DFT results

Rh3Ce [Pm-3m] by rVV10 → energy of formation -0.62 eV per atom
VMg2BiO6 [Pnma] by revPBE+D3 → lattice constant a 12.172 Å, lattice constant b 5.477 Å, lattice constant c 7.940 Å
L10 iron platinum [P4/mmm] by BLYP → volume 14.8 Å³ per atom [measured: volume 13.80 Å³/atom (diffraction)]
Fe14Y2B [P42/mnm] by r2SCAN+rVV10 → net moment 1.94 μB per atom [measured: saturation moment per atom 1.79 μB]
AsI3 [R-3] by optB88-vdW (remark: it relaxed far from the starting structure) → volume 37.7 Å³ per atom [measured: volume 40.19 Å³/atom (diffraction)]
Ce8Sb2S15 [I41cd] by PBEsol → spin moment of Ce 0.90 μB
rutile NiF2 [P42/mnm] by HSE06+D3 (remark: D3 may have made this false) → volume 11.1 Å³ per atom [measured: volume 11.11 Å³/atom (diffraction)]
orthorhombic CsPbBr3 [Pnma] by PBE → electronic permittivity 4.23
celestine (SrSO4) [Pnma] by MACE-MPA-0 (a learned potential that was trained on PBE), at its own relaxed structure and not DFT's → energy of formation -2.16 eV per atom [measured: formation enthalpy -1450 kJ/mol (at 298 K)]
potassium lead chloride (KPb2Cl5) [P21/c] by r2SCANh (remark: it relaxed far from the starting structure; the highest polar mode's) → TO phonon at Γ 217 cm⁻¹
SrBi2Nb2O9 [Cmc21] by optB88-vdW → energy of formation -2.55 eV per atom
ScF3 [Pm-3m] by revPBE → electronic permittivity 2.21
AlB2-type scandium diboride by optB86b-vdW → lattice constant a 3.138 Å, lattice constant c 3.508 Å [measured: a = 3.146, c = 3.517 Å (AlB2 type)]
beta-gallium monosulfide [P63/mmc] by r2SCANh → energy of formation -0.80 eV per atom [measured: formation enthalpy -194.1 kJ/mol (298 K)]
pyrite FeS2 [Pa-3], on the r2SCAN structure by mBJ → computed least direct gap 1.48 eV
wurtzite ZnO [P63mc] by BLYP → highest phonon at Γ with LO-TO splitting 509 cm⁻¹ [measured: zone-centre LO phonon 591 cm⁻¹ (infrared reflectivity)]
cubic tantalum(IV) carbide by LAK → energy of formation -0.61 eV per atom [measured: formation enthalpy -144.8 kJ/mol (rock-salt, 298 K)]
cementite (triiron carbide) [Pnma] by OFR2 → spin moment of Fe 2.01 μB
In3Lu5 [P63/mcm] by revPBE → lattice constant a 8.948 Å, lattice constant c 6.458 Å
cubic sodium chlorate by PBE0 → volume 14.5 Å³ per atom [measured: volume 14.12 Å³/atom (diffraction)]
BaPdI4O12 [P1] by revPBE (remark: it relaxed far from the starting structure) → energy of formation -0.53 eV per atom
Ba6SbB3S12 [P21/c] by r2SCAN+rVV10, corrected for spin-orbit coupling → energy of formation -1.66 eV per atom
phenakite-type dilithium tetrafluoroberyllate by PET-OMATPES (a learned potential that was trained on r2SCAN), at its own relaxed structure and not DFT's → energy of formation -3.35 eV per atom [measured: formation enthalpy -544.25 kcal/mol (298 K)]
CsCl-type TlI [Pm-3m] by vdW-DF2 → lattice constant a 4.411 Å [measured: a = 4.2 Å (cP2)]
NbAlCa2O6 [P21/c] by r2SCAN+D4 → volume 11.0 Å³ per atom
dicobalt silicate (Co2SiO4) [Pnma] by B3LYP → lattice constant a 10.402 Å, lattice constant b 6.066 Å, lattice constant c 4.818 Å [measured: a = 10.296, b = 5.998, c = 4.781 Å (diffraction, on the paper's own axes)]
2H-stannic sulfide [P-3m1] by HSE06+D3 (remark: the highest of several in any direction) → LO phonon at Γ 373 cm⁻¹
chalcopyrite copper indium selenide by BLYP → isotropic shear modulus 20.9 GPa, isotropic Young's modulus 54.2 GPa, isotropic Poisson's ratio 0.293, elastic constant C11 60.7 GPa, elastic constant C12 35.1 GPa, elastic constant C13 35.1 GPa [measured: shear modulus 21.81 GPa (polycrystal, 295 K, from pulse-echo speeds of sound), Young's modulus 68.8 GPa (chalcopyrite, ultrasound), Poisson's ratio 0.35 (polycrystal, 295 K, from pulse-echo speeds of sound)]
LiLuF4 [I41/a] by r2SCAN+rVV10 → bulk modulus 97 GPa [measured: bulk modulus 85 GPa (tetragonal I4_1/a, Birch-Murnaghan fit to experimental P-V data)]
CsPbI2Br [Pnma], on the r2SCAN+rVV10 structure by evGW0 → computed least direct gap 3.36 eV
AsSeI [P21/c], structure relaxed with r2SCAN+rVV10 by G0W0 from r2SCAN → computed band gap 2.27 eV
KH3Se2O6 [Pbcn] by HSEsol → lattice constant a 16.011 Å, lattice constant b 6.250 Å, lattice constant c 6.303 Å